Calculated properties

Formula  Symmetry  Theory  Result  measured
In₃NaRb₂Br₆  C2/m  r2SCAN+rVV10  abs(C_Q) for Na 1.36 MHz; highest Na NQR frequency 0.692 MHz  -
Al₂Pd₈Sb  Imm2  DFT (r2SCAN)  volume-normalized absorption cross section of a small nanosphere in water (400–700 nm) 20 μm²/μm³; volume-normalized absorption cross section of a small nanosphere in water (700–1350 nm) 6.2 μm²/μm³  -
Au₂PdBa₄  C2/m  DFT (r2SCAN)  Pd-site V_zz -2.16 ×10²¹ V/m²; quadrupole asymmetry parameter for palladium 0.18; abs(C_Q) for Pd 34.5 MHz; highest Pd NQR frequency 10.3 MHz  -
Ag2PdF5  Immm  DFT (r2SCAN)  magnetization M 0.00 Bohr magnetons per atom  -
AmLaI₄  C2/c  r2SCAN+rVV10  mean Bader charge on lanthanum atoms 1.40 e; mean Bader charge on americium atoms 1.41 e; mean Bader charge on iodine atoms -0.70 e  -
C₈H₁₀ClNO₃  P1̄  r2SCAN+rVV10  volume per atom 9.4 Å3/atom  volume = 10.06 Å³/atom (223 K, diffraction)
GaCo₃Ti₂  P3̄m1  DFT (r2SCAN)  Ga-site V_zz 0.53 ×10²¹ V/m²; quadrupole asymmetry parameter for gallium 0.00; abs(C_Q) for Ga 2.21 MHz; highest Ga NQR frequency 1.11 MHz  -
B2 AgLi  -  DFT (r2SCAN)  formation energy per atom -0.16 eV per atom  -
Al₁₁RuSr  C2/m  DFT (r2SCAN)  distance between the nearest ruthenium and aluminum atoms 2.61 Å; minimum Al–Al interatomic distance 2.62 Å; distance between the nearest strontium and aluminum atoms 3.28 Å  -
Au₅Mg₂Ge  Cmmm  DFT (r2SCAN)  distance between the nearest gold and germanium atoms 2.82 Å; distance between the nearest magnesium and gold atoms 2.87 Å; minimum Au–Au interatomic distance 2.88 Å  -
OsPb₂O₆  P2₁/c  hybrid DFT (HSE06)  computed energy gap 0.17 eV  -
Cu₃PdLa₂Sb₄  P4̄m2  DFT (r2SCAN)  5d-projected local density of states at the Fermi level per eV per lanthanum atom 0.18; 4f-projected local density of states at the Fermi level per eV per lanthanum atom 0.085; 4d-projected local density of states at the Fermi level per eV per palladium atom 0.12; 3d-projected local density of states at the Fermi level per eV per copper atom 0.065; 5s-projected local density of states at the Fermi level per eV per antimony atom 0.025; 5p-projected local density of states at the Fermi level per eV per antimony atom 0.24  -